Simulation summary

Formula	Symmetry	Case	Method	Result	observed
rubidium lead titanium oxide (Rb4Pb2Ti3O7)	P-1	spin polarization neglected	r²SCAN+rVV10	average volume per atom 22 Å^3/atom	-
ZrCs2I4Cl2	I4/mmm	-	r²SCAN+rVV10	mass density 4.34 g/cm³; cohesive energy Ec 3.54 eV per atom	-
rubidium iron fluoride (RbFeF3)	C2/m	-	r2SCAN	average volume per atom 15 Å^3/atom	-
Cs2LiVO4	Cmc21	-	DD-r²SCANH with spin-orbit coupling	calculated band gap 7.5 eV	optical gap = 3.7 eV (at an unstated temperature, by diffuse reflectance, on a polycrystalline sample)